First-principles data

## ZrMo2O8 [P-3m1]
DFT-LDA results
formation energy: -2.7 eV per atom

## AgCd [P4/mmm]
DFT (PBEsol) results
electrical resistivity at 300 K: 4 uOhm cm
measured: AgCd (Pm-3m): resistivity 6.6 μΩ cm (298 K)

## Al₂PBi [I4̄2d], +3% axial strain along [001] at fixed cross-section
DFT (r2SCAN) results
total energy per atom referenced to zero strain: 6.862 meV/atom
uniaxial stress σ (positive in tension): 2.848 GPa

## CsNaCdTe₂ [I4̄m2]
DFT (r2SCAN) results
mean atomic volume: 37 Å³/atom

## ScSn₂TaO₆ [Amm2]
DFT (r2SCAN) results
theoretical density: 6.711 g/cm3
mean nearest-neighbor separation: 1.987 Å
lattice parameter a: 7.992 Å
b-axis length: 5.861 Å
cell length c: 5.909 Å
average distance from the Sn site to its 3 nearest neighbors: 2.241 Å

## Ti₂TaNbGe₄As₄ [I4mm]
hybrid DFT (HSE06) results
formation energy: -0.6 eV per atom

## GaAl₂N₂P [Cm], +1.2% (100) biaxial strain
MS0 results
total energy per atom referenced to zero strain: 3.450 meV/atom
mean in-plane stress (negative in compression): 3.454 GPa

## barium aluminate [Ama2], +2% (001) biaxial strain
DFT (PBEsol) results
total energy per atom referenced to zero strain: 6.472 meV/atom
mean in-plane stress (negative in compression): 3.438 GPa

## HRhS2 [Pmn21], +2% biaxial strain in the (010) plane
BEEF-vdW results
calculated band gap: 0.4 eV

## MoIr5 [Cmmm]
DFT (r2SCAN) results
mean atomic volume: 14 Å³/atom

## VRh₂Ga [P4/mmm]
DFT (r2SCAN) results
mean atomic volume: 13 Å³/atom

## Bi₄Te₄SeS [P2/m]
vdW-DF2 results
mean atomic volume: 37 Å³/atom

## MnCr₂Se₄ [P1̄], (001) biaxial strain, ε_∥ = -3%, ε_⊥ = 0
DFT (r2SCAN) results
remark: doubtful
ω_max(Γ) of the simulation cell: 304.3 cm-1
maximum site-projected spin moment: 4.317 μB
total energy per atom referenced to zero strain: 19.39 meV/atom
mean in-plane stress (negative in compression): -5.427 GPa

## Cu₂InAlS₄ [I4̄2m], -4.5% strain applied along the [001] axis
hybrid DFT (HSE06) results
average lateral strain: 1.656 %

## wurtzite gallium phosphide, -0.75% (112̄0) biaxial strain
hybrid DFT (HSE06) results
calculated band gap: 2.1 eV
measured: GaP (P63mc): band gap 2.19 eV (nanostructure, film, 10 K, photoluminescence excitation)

## TiIrAuCu [Pmmm]
hybrid DFT (HSE06) results
remark: doubtful: it includes the strain energy of another functional's geometry
formation energy: -0.3 eV per atom

## Cs₂TlInI₄ [P2/m]
DFT-LDA results
lowest optical phonon frequency at Γ (imaginary shown as negative): 10.87 cm-1

## Fe₈Co₂AlSn [I4/mmm]
HSEsol results
near-Fermi-level density of states (DOS, window half-width ≈ 0.4 eV): 0.364 states/eV per atom
spin polarization P close to the Fermi level: -39.15 %
maximum site-projected spin moment: 3.151 μB

## Mn₂Ge₂STe₃ [R3m]
DFT (PBEsol) results
remark: not the ground state
calculated band gap: 0.0 eV

## CdCu [P4/mmm]
DFT (PBEsol) results
lowest optical phonon frequency at Γ (imaginary shown as negative): 164.5 cm-1

## BaRu₂Cd [R3̄m]
hybrid DFT (HSE06) results
elastic stiffness constant C11: 87.86 GPa
elastic stiffness constant C12: 214.8 GPa
elastic stiffness constant C13: 13.03 GPa
elastic stiffness constant C33: 105.8 GPa
elastic stiffness constant C44: 10.08 GPa

## cesium lithium sulfate [F4̄3m]
WC results
calculated band gap: 5.5 eV

## Ti₂GaAl [Fm3̄m]
DFT-LDA results
near-Fermi-level density of states (DOS, window half-width ≈ 0.2 eV): 1.256 states/eV per atom
mean carrier speed at the Fermi energy: 2.521 10⁵ m/s

## MgCd₂ZnS₄ [Pm]
hybrid DFT (HSE06) results
average distance from S to its 4 nearest neighbors: 2.476 Å

## TiCu₂ [P6/mmm], lattice parameters set to TiAg₂ values
DFT-LDA results
calculated band gap: 0.0 eV

## CaScSb [I4/mmm]
DFT (PBEsol) results
formation energy: -0.9 eV per atom

## CuAl₃ [Pm3̄m], lattice parameters set to TiAl₃ values
DFT (r2SCAN) results
calculated band gap: 0.0 eV

## Cd₂MgS₂Te [P3m1]
DFT (r2SCAN) results
lowest optical phonon frequency at Γ (imaginary shown as negative): 32.83 cm-1
directionally averaged lattice thermal conductivity κ_L at 300 K: 6.050 W/m·K
lattice thermal conductivity κ_⊥ (normal to c) at 300 K: 6.987 W/m·K
c-axis κ_lat at 300 K: 4.176 W/m·K
mean phonon thermal conductivity κ_ph at 300 K, excluding phonon-isotope scattering: 6.236 W/m·K

## Sc₂ZrGa [P4/mmm]
DFT (PBEsol) results
bulk modulus K: 80 GPa

## Sr₂PtAuN [P4/mmm]
PET-OMat-S (machine-learned potential) results
remark: without LO-TO splitting
ω_max(Γ): 754 cm-1

## chalcopyrite CuBSe₂ [I4̄2d]
rVV10 results
mean atomic volume: 18 Å³/atom

## LaCuAlSi₂ [I4̄m2]
MACE-MPA-0 (machine-learned potential) results
remark: without LO-TO splitting
ω_max(Γ): 340 cm-1